DFT results

Formula & Space group & Case & Functional & Remark & Effective mass of electrons [m0] & experiment \\
\hline
ZrSSe & #156 & two-dimensional (2D) nanosheet, 1L & PBE+D3(BJ) & - & 0.41 & - \\
Ge4SeS3 & R3m & - & LDA & doubtful: the gap is so narrow that the bands may be inverted & 0.61 & - \\
Y2SiGeO7 & #8 & - & PBEsol & - & 0.47 & - \\
ordered Mg0.25Cd0.25Zn0.5Se0.5S0.5 & #8 & - & PBE & - & 0.15 & - \\
ordered Ba0.5Sr0.5ZrO3 & #31 & - & PBE & - & 0.63 & - \\
ordered Hf0.5Zr0.5SSe & #10 & - & PBE+D3(BJ) & - & 0.40 & - \\
Sc2GeSiO7 & #8 & - & PBEsol & - & 2.22 & - \\
ordered In0.75Ga0.25Se & #6 & two-dimensional (2D) nanosheet, 1L & PBE+D3 & - & 0.18 & - \\
CdTeMoO6 & #113 & - & r²SCAN+D3(BJ)-ATM & - & 1.66 & - \\
GaB3N3As & #8 & two-dimensional (2D) nanosheet, 1L & LDA & - & 0.58 & - \\
ScZnAlO4 & #74 & - & LDA & - & 0.39 & - \\
ordered Na0.5Li0.5Ta0.5Nb0.5O3 & #146 & - & revPBE & - & 1.39 & - \\
MgHgIn4S8 & F-43m & - & PBEsol & - & 0.10 & - \\
Mg3Cd3SeTe5 & Cm & - & PBEsol & - & 0.13 & - \\
Sr2CaGa3Ge3H3 & #146 & - & PBEsol & - & 0.26 & - \\
BPC2 & P2221 & - & GLLB-SC & - & 0.41 & - \\
cadmium thiogallate (CdGa2S4) & #5 & - & PBEsol & - & 0.21 & CdGa2S4 (I-4): electron mass = 0.21 m_e (single crystal, along c, 10 K, analysis of measured exciton spectra) \\
orthorhombic germanium monosulfide & - & two-dimensional (2D) nanosheet, 3 ML & LDA & - & 0.47 & - \\
ScAlIn2O6 & #8 & - & PBEsol & - & 0.30 & - \\
ordered W0.5Mo0.5Se0.5S0.5Te & - & two-dimensional (2D) nanosheet & PBEsol & - & 0.54 & - \\
CsKNaScF6 & Pmmm & - & PBE & doubtful & 4.42 & - \\
CsTlSnCl6 & F-43m & - & r²SCAN+rVV10 & - & 0.49 & - \\
ordered AlTe0.25S0.25Se0.5 & #156 & - & PBE+D3(BJ) & - & 0.45 & - \\
ordered Sn0.25Si0.75C & #215 & - & PBE+rVV10L & - & 0.57 & - \\